According to r²SCAN, rhombohedral BaCa2MnPHF4 (R3m, no. 160) has a calculated least direct gap of 1.82 eV. According to r²SCAN, La2YCuO5 (P21/m) has a calculated least direct gap of 2.21 eV. At the HSE level, monoclinic BaRuF5 (P21/c, no. 14) shows a calculated least direct gap of 2.73 eV. According to HSE, trigonal NaScTe2 (P-3m1, no. 164) has a calculated least direct gap of 2.08 eV and a calculated band gap with spin-orbit coupling of 1.09 eV. In experiments on NaScTe2 (R-3m), the band gap is 1.2 eV (powder, optical absorption). At the r²SCAN level, rhombohedral Ta2O3 (R-3, no. 148) shows a calculated least direct gap of 0.72 eV. According to r²SCAN, monoclinic Zn2Sc2O5 (P21/c, no. 14) has a calculated least direct gap of 1.69 eV. According to HSE, tetragonal Al2AsP (P-4m2, no. 115) has a calculated least direct gap of 2.12 eV. According to r²SCAN, orthorhombic Sr2ZnSiS5 (Pbca, no. 61) has a calculated least direct gap of 3.40 eV. According to HSE, rhombohedral Li4Si3(BF4)4F12 (R3, no. 146) has a calculated least direct gap of 9.60 eV. At the r2SCAN+U level, NiIn2O4 (Imma) shows a calculated least direct gap of 0.97 eV. According to HSE, RbCr3O8 (P-3) has a calculated least direct gap of 3.19 eV. At the HSE level, K3ZrSeBrF4 (I4mm) shows a calculated least direct gap of 4.84 eV and a calculated band gap with spin-orbit coupling of 4.73 eV. At the HSE level, hexagonal FeIn2AlO6 (P-6m2, no. 187) shows a calculated least direct gap of 3.21 eV, a density of 6.01 g/cm³ and an energy above competing phases of 26 meV/atom. At the HSE level, triclinic Bi2Sb2TeSe5 (P-1, no. 2) shows a calculated least direct gap of 0.69 eV. At the r2SCAN+rVV10 level, hexagonal SnMo2Se5 (P63mc, no. 186) shows a calculated least direct gap of 1.20 eV. According to r²SCAN, rhombohedral NaAtF6 (R-3, no. 148) has a calculated least direct gap of 5.53 eV. At the r²SCAN level, monoclinic Ag2TaXeF11 (C2/c, no. 15) shows a calculated least direct gap of 0.18 eV. According to r2SCAN+U, monoclinic In2Cr2O7 (C2/m, no. 12) has a calculated least direct gap of 1.92 eV. At the rev-vdW-DF2 level, AlPS4 (P-42c) shows a calculated least direct gap of 2.73 eV. According to HSE, half-Heusler LiMgBi (F-43m) has a calculated least direct gap of 1.12 eV. Measurements on it find a band gap of 0.4 eV (antifluorite type). According to GGA-PBEsol, PrH3 (C2/m) (remark: 4f levels left out) has a calculated least direct gap of 1.00 eV. At the HSE level, wurtzite aluminium arsenide (P63mc, no. 186) shows a calculated least direct gap of 2.53 eV. When AlAs (zinc blende, F-43m) is measured, the smallest direct gap is 3.03 eV (300 K). At the HSE level, monoclinic CaMnO(AsO4) (C2/c, no. 15) shows a calculated least direct gap of 3.45 eV. At the HSE level, Ta2WO8 (Cm) shows a calculated least direct gap of 3.54 eV. According to r²SCAN, HfZr2O6 (Pbca) has a calculated least direct gap of 4.50 eV. At the HSE level, triclinic Co2TaO5 (P-1, no. 2) shows a calculated least direct gap of 3.13 eV and a density of 7.63 g/cm³. At the r²SCAN level, tetragonal Sr2CaSbN (P4/mmm, no. 123) shows a calculated least direct gap of 0.47 eV. At the HSE level, monoclinic Y2ZrSnO6 (C2, no. 5) shows a calculated least direct gap of 3.14 eV and a calculated band gap with spin-orbit coupling of 2.99 eV. At the r²SCAN level, orthorhombic Sr3SnOS4 (Pnma, no. 62) shows a calculated least direct gap of 2.73 eV. According to HSEsol, Li10Hg2S7 (Fmm2) has a calculated least direct gap of 3.69 eV, a density of 3.46 g/cm³ and an energy above competing phases of 56 meV/atom. According to HSE, ZnTiN2 (Pmc21) has a calculated least direct gap of 3.48 eV. According to HSE, tetragonal CsLiMn2P2 (P4/nmm, no. 129) has a calculated least direct gap of 1.48 eV.